DFT results

[MACE-MPA-0 (machine-learned potential)] SnSiNi6Ge4 [No. 191]: volume per atom = 14.5 A^3/atom
[PBEsol] Ga2Al2B3As7 [No. 160], (0001) biaxial strain, ε = -1.5%: volume per atom = 18.3 A^3/atom
[PBEsol] Sn6Ge5C [No. 156]: volume per atom = 26.1 A^3/atom
[SG4] Al7P2As3Bi2 [No. 160], (0001) biaxial strain, ε = -0.8%: volume per atom = 23.9 A^3/atom
[PBEsol] MgZn3S2Se2 [No. 35]: volume per atom = 21.6 A^3/atom
[WC] CsCl-type MnPd, (001) biaxial strain, ε = +1.2% (remark: not the ground state): volume per atom = 14.6 A^3/atom; vs lab value: unstrained MnPd (Pm-3m): volume = 15.63 Å³/atom (diffraction)
[EAM (force field)] Ni2AgCu4 [No. 44]: volume per atom = 12.6 A^3/atom
[vdW-DF3-opt2] B2 CoGa [Pm-3m], at 20 GPa: volume per atom = 10.6 A^3/atom; vs lab value: CoGa (Pm-3m) at ambient pressure: volume = 11.98 Å³/atom (diffraction)